{"formula": "Cd2AlGa3Se8", "sg": "C2", "xc": "r²SCAN", "mean bond length at the Ga site for 4-fold coordination [Å]": 2.422, "mean bond length at the Al site for 4-fold coordination [Å]": 2.401}
{"formula": "PdNiGe2", "sg": "Pmn21", "case": "(100) surface, 3.5 Å film", "xc": "PET-OMat-S (machine-learned potential)", "surface energy σ [J/m^2]": 0.9}
{"formula": "Hf2Se3Te", "sg": "P3m1", "case": "neutral selenium-site vacancy (site 3 of 3), 24-atom host supercell", "xc": "PBE+D3(BJ)", "average DOS within approximately ±0.4 eV of the Fermi level [states/eV per atom]": 0.374}
{"formula": "tetraindium triselenide", "sg": "Pnnm", "xc": "LDA", "cell length a [Å]": 12.12, "lattice parameter b [Å]": 14.70, "unit-cell edge length c [Å]": 4.093, "D_calc [g/cm3]": 6.343, "average nearest-neighbor distance ⟨dNN⟩ [Å]": 2.692, "shortest interatomic contact [Å]": 2.621, "measured": "a = 15.297, b = 12.308, c = 4.081 Å (orthorhombic layered, X-ray diffraction, on the paper's own axes)"}
{"formula": "ferrous aluminate spinel", "case": "neutral lithium interstitial, 28-atom supercell, referenced to the pure elements", "xc": "r²SCAN", "remark": "doubtful: it includes the strain energy of another functional's geometry", "ΔEf [eV]": 1.0}
{"formula": "IrSeTe", "sg": "R3", "case": "bismuth on the tellurium site (site 2 of 2), substituted fraction x = 1/8", "xc": "GGA-PBE", "cell length a [Å]": 8.982, "unit-cell edge length c [Å]": 10.90, "average distance from the impurity site to the 4 nearest atoms [Å]": 2.759, "ΔV_atom/V_atom [%]": 0.533}
{"formula": "ZrHf3C2N2", "sg": "Pmm2", "case": "neutral hafnium-site vacancy (site 2 of 3), 32-atom supercell, referenced to the pure elements", "xc": "vdW-DF-cx", "remark": "doubtful: it includes the strain energy of another functional's geometry", "ΔEf [eV]": 5.6}
{"formula": "HgCd3Se4", "sg": "P-43m", "case": "neutral cadmium-on-mercury antisite defect, 32-atom supercell, referenced to the pure elements", "xc": "PET-OMAD-S (machine-learned potential)", "ΔEf [eV]": -0.8}
{"formula": "Mo2WSi6", "sg": "C222", "case": "neutral molybdenum-site vacancy, 36-atom supercell, referenced to the pure elements", "xc": "GGA-PBE", "remark": "doubtful: it includes the strain energy of another functional's geometry", "ΔEf [eV]": 2.7}
{"formula": "Hg3ZnCd4Se8", "sg": "Cm", "xc": "PET-MAD-S 1.6 (machine-learned potential)", "Voigt–Reuss–Hill shear modulus [GPa]": 15.59, "VRH-averaged elastic modulus E [GPa]": 42.25, "ω_max(Γ) of the simulation cell [cm⁻¹]": 194.4, "enthalpy of mixing ΔH_mix from the Pmn21 end members CdHgSe2 and CdZnSe2 [meV atom⁻¹]": 3.370}
{"formula": "(110) Mo3Nb2 surface", "sg": "C2/m", "case": "film thickness 12.7 Å", "xc": "LDA", "remark": "doubtful: it includes the strain energy of another functional's geometry", "surface energy σ [J/m^2]": 3.3}
{"formula": "MgZnGeSiN4", "sg": "P1", "xc": "GGA-PBE", "V/N [Å3/atom]": 11}
{"formula": "(010) SnAuIn3 surface", "sg": "Cm", "case": "film thickness 3.5 Å", "xc": "WC", "average DOS within approximately ±0.2 eV of the Fermi level [states/eV per atom]": 0.696}
{"formula": "Ge5STe4", "sg": "Cm", "xc": "PET-OMat-S (machine-learned potential)", "K0 [GPa]": 29}
{"formula": "(0001) SnGe surface", "sg": "R-3m", "case": "14.1 Å thick hydrogen-passivated film", "xc": "PBE+D3", "electron work function [eV]": 4.5}
{"formula": "Al4CuAu", "sg": "I422", "xc": "PET-OMat-S (machine-learned potential)", "lowest optical-branch frequency at the BZ center (negative for an imaginary mode) [cm⁻¹]": 69.50}
{"formula": "ZnMgCl4", "sg": "P2/m", "case": "neutral chlorine-site vacancy (next to 1 Mg and 2 Zn), 24-atom host supercell", "xc": "PBE+D3(BJ)", "total magnetic moment per cell [μ_B]": 1, "largest local spin magnetic moment μ_spin [μ_B]": 0.280}
{"formula": "(11-20) HgCd3SeTe3 surface", "sg": "R3m", "case": "film thickness 11.3 Å", "xc": "PET-MAD-S 1.6 (machine-learned potential)", "surface energy σ [J/m^2]": 0.3}
{"formula": "InAlSb2", "sg": "R3m", "case": "(11-20) surface, 4.5 Å film", "xc": "PBE+D3", "E_vac − E_VBM [eV]": 5.0}
{"formula": "PbSnI6", "sg": "R3", "case": "sheet, 1 layer", "xc": "PBE+D3(BJ)", "E_vac − E_VBM [eV]": 6.1}
{"formula": "HgCdSSe", "sg": "R3m", "case": "neutral fluorine interstitial, 28-atom supercell, referenced to the pure elements", "xc": "r²SCAN", "ΔEf [eV]": -1.8}
{"formula": "BAlAsBi", "sg": "R3m", "case": "(11-20) surface, 7.9 Å film", "xc": "GGA-PBEsol", "surface energy σ [J/m^2]": 0.7}
{"formula": "tetragonal zircon BiVO4", "sg": "I41/amd", "case": "(110) surface, 7.8 Å film", "xc": "SevenNet-0 (machine-learned potential)", "surface energy σ [J/m^2]": 0.5}
{"formula": "Ru3Mo", "sg": "P63/mmc", "case": "neutral ruthenium-site vacancy, Mo-rich environment, 24 atoms per supercell", "xc": "r2SCAN+D3(BJ)-ATM", "remark": "doubtful: it includes the strain energy of another functional's geometry", "ΔEf [eV]": 2.8}
{"formula": "Pt2RuNi3", "sg": "C2/m", "xc": "MACE-MPA-0 (machine-learned potential)", "K0 [GPa]": 230}
{"formula": "In2CS", "sg": "R3m", "case": "(11-20) surface, 7.6 Å film", "xc": "GGA-PBE", "electron affinity (EA) [eV]": 4.3}
{"formula": "Mo5Ta", "sg": "Cmmm", "xc": "EAM (force field)", "V/N [Å3/atom]": 16}
{"formula": "(110) BiLiPd2 surface", "sg": "Fm-3m", "case": "film thickness 6.8 Å", "xc": "GGA-PBE", "electron work function [eV]": 3.8}
{"formula": "VMoN2", "sg": "P-6m2", "case": "(11-20) surface, 4.2 Å film", "xc": "GGA-PBE", "electron work function [eV]": 4.0}
{"formula": "GePtS2Se2", "case": "antimony on the selenium site in a sheet, substituted fraction x = 1/12", "xc": "HSE06", "remark": "doubtful", "total magnetic moment per cell [μ_B]": 1}
{"formula": "CuBa2HgO4", "sg": "P4/mmm", "xc": "GGA-PBEsol", "cell length a [Å]": 3.871, "unit-cell edge length c [Å]": 9.625, "D_calc [g/cm3]": 6.941, "average nearest-neighbor distance ⟨dNN⟩ [Å]": 2.150, "mean bond length at the Cu site for 4-fold coordination [Å]": 1.935, "measured": "a = 3.883, c = 9.536 Å (1201, powder XRD)"}
{"formula": "PtSrAs", "sg": "P63/mmc", "case": "neutral platinum-site vacancy, 24-atom host supercell", "xc": "r²SCAN", "remark": "doubtful", "average DOS within approximately ±0.4 eV of the Fermi level [states/eV per atom]": 0.495}